Computed values

In experiments on BaSi2 (orthorhombic, Pnma), the highest zone-centre phonon is 486 cm⁻¹ (film, Raman microscopy). We ran BEEF-vdW on barium silicide [P6/mmm] (remark: without LO-TO splitting) and found that its highest phonon wavenumber at q = 0 (without LO–TO splitting) is 413 cm^-1.